## TaP in I41md, -3.6% uniaxial strain along [001]
LDA results
volume: 14.9 Å³ per atom

## As₄IrNiRu₂Sr₂ in C222, (010) in-plane biaxial strain of -3.6%
LDA results
volume: 18.3 Å³ per atom

## BCCo₂In₂Ni₄ in I4/mmm
r2SCAN+rVV10 results
volume: 11.4 Å³ per atom

## cadmium mercury zinc sulfide Cd₂HgZnS₄ in Pmm2
HSE06 results
volume: 24.1 Å³ per atom

## Al₄As₃BSb₂ in R3m, at p = 0.5 GPa
r2SCAN results
volume: 23.5 Å³ per atom

## zirconium titanium arsenide ZrTiAs₂ in R3̄m
LDA results
volume: 17.8 Å³ per atom

## calcium carbide Ca₂C in Fm3̄m
HSE06 results
volume: 20.5 Å³ per atom

## wurtzite BP, (101̄0) in-plane biaxial strain of +1.5%
GFN1-xTB (tight binding) results
volume: 12.3 Å³ per atom
experimental value: unstrained BP (F-43m): volume 11.77 Å³/atom (diffraction)

## Au4Se4Br3Cl in P1
PET-MAD-S 1.6 (machine-learned potential) results
volume: 29.1 Å³ per atom

## Ag2GeTe2Se in Cmc21
HSEsol results
volume: 28.3 Å³ per atom

## barium iron tantalum oxide Ba₂FeTaO₆ in Fm3̄m
PBEsol results
remark: not the ground state
volume: 13.2 Å³ per atom

## chalcopyrite CuAlS2 in I-42d
r2SCAN results
volume: 18.3 Å³ per atom
experimental value: volume 18.57 Å³/atom (diffraction)

## CdZn7O8 in P3m1
r2SCAN+D3(BJ) results
volume: 12.2 Å³ per atom

## Zr4AuSnC2 in P-6m2
PBEsol results
volume: 17.1 Å³ per atom

## intermetallic Pd₇Co in Fm3̄m
HSE06 results
volume: 14.8 Å³ per atom

## intermetallic CaSn₂ in P3̄m1
optPBE-vdW results
volume: 31.0 Å³ per atom